GaScIn2N4 [R-3m] / PET-OMAD-S (machine-learned potential) / second-order elastic constant C44 90.27 GPa / Poisson's ratio (Voigt–Reuss–Hill average) 0.283 / polycrystalline longitudinal elastic wave velocity vl 6.578 km/s / isotropic aggregate VS 3.620 km/s / θD from elastic constants 533.2 K
CaAl2C2 [P-3m1] / PET-OMat-S (machine-learned potential) / second-order elastic constant C44 101.3 GPa / Poisson's ratio (Voigt–Reuss–Hill average) 0.163 / polycrystalline longitudinal elastic wave velocity vl 9.325 km/s / isotropic aggregate VS 5.916 km/s / θD from elastic constants 820.9 K
ZrSiSe [P4/nmm] / PET-OMAD-S (machine-learned potential) / second-order elastic constant C44 77.57 GPa / Poisson's ratio (Voigt–Reuss–Hill average) 0.228 / polycrystalline longitudinal elastic wave velocity vl 5.786 km/s / isotropic aggregate VS 3.433 km/s / θD from elastic constants 432.3 K
TiMo [Pm-3m] / GGA-PBEsol / second-order elastic constant C44 5.61 GPa / Poisson's ratio (Voigt–Reuss–Hill average) 0.464 / polycrystalline longitudinal elastic wave velocity vl 5.108 km/s / isotropic aggregate VS 1.332 km/s / θD from elastic constants 182.4 K
HfZr2TiN4 [P4/mmm] / PET-OMat-S (machine-learned potential) / second-order elastic constant C44 105.8 GPa / Poisson's ratio (Voigt–Reuss–Hill average) 0.269 / polycrystalline longitudinal elastic wave velocity vl 7.095 km/s / isotropic aggregate VS 3.987 km/s / θD from elastic constants 585.4 K
titanium nitride [Fm-3m], same cell size and shape as TiC / DFT-LDA / second-order elastic constant C44 165.2 GPa / Poisson's ratio (Voigt–Reuss–Hill average) 0.205 / polycrystalline longitudinal elastic wave velocity vl 9.549 km/s / isotropic aggregate VS 5.819 km/s / θD from elastic constants 897.1 K; vs experimental value: unstrained TiN (Fm-3m): Poisson's ratio 0.19 (polycrystal, 298 K), longitudinal speed of sound 9.4 km/s (Brillouin scattering), transverse speed of sound 5.72 km/s (Brillouin scattering); unstrained TiN (cubic, Fm-3m): C44 163 GPa; unstrained TiN (rock-salt (B1), Fm-3m): Debye temperature 636 K
Zr2VCN2 [P-3m1] / SevenNet-0 (machine-learned potential) / second-order elastic constant C44 52.56 GPa / Poisson's ratio (Voigt–Reuss–Hill average) 0.407 / polycrystalline longitudinal elastic wave velocity vl 7.194 km/s / isotropic aggregate VS 2.846 km/s / θD from elastic constants 426.2 K
copper indium telluride [I-42d], at 1.5 GPa / PET-OMAD-S (machine-learned potential) / second-order elastic constant C44 25.68 GPa / Poisson's ratio (Voigt–Reuss–Hill average) 0.356 / polycrystalline longitudinal elastic wave velocity vl 3.580 km/s / isotropic aggregate VS 1.691 km/s / θD from elastic constants 184.6 K; vs experimental value: CuInTe2 (I-42d): longitudinal speed of sound 3.52 km/s (at room temperature, by ultrasonic pulse-echo, on a polycrystal); CuInTe2 (I-42d) at ambient pressure: transverse speed of sound 1.853 km/s (polycrystal, 295 K, ultrasonic pulse-echo), Debye temperature 195 K (calorimetric, specific heat); CuInTe2 (I-42d) at ambient pressure: Poisson's ratio 0.313
Pb2SnSTe2 [P-3m1] / GGA-PBEsol / second-order elastic constant C44 48.69 GPa / Poisson's ratio (Voigt–Reuss–Hill average) 0.255 / polycrystalline longitudinal elastic wave velocity vl 3.425 km/s / isotropic aggregate VS 1.965 km/s / θD from elastic constants 209.7 K
AgCuSn [R3m] / PET-MAD-S 1.6 (machine-learned potential) / second-order elastic constant C44 34.02 GPa / Poisson's ratio (Voigt–Reuss–Hill average) 0.364 / polycrystalline longitudinal elastic wave velocity vl 3.625 km/s / isotropic aggregate VS 1.674 km/s / θD from elastic constants 213.8 K
Ta2NbCN2 [P3m1] / SevenNet-0 (machine-learned potential) / second-order elastic constant C44 98.07 GPa / Poisson's ratio (Voigt–Reuss–Hill average) 0.300 / polycrystalline longitudinal elastic wave velocity vl 6.135 km/s / isotropic aggregate VS 3.278 km/s / θD from elastic constants 485.9 K
B11 TiAg [P4/nmm] / PET-OMAD-S (machine-learned potential) / second-order elastic constant C44 59.89 GPa / Poisson's ratio (Voigt–Reuss–Hill average) 0.367 / polycrystalline longitudinal elastic wave velocity vl 4.439 km/s / isotropic aggregate VS 2.033 km/s / θD from elastic constants 267.8 K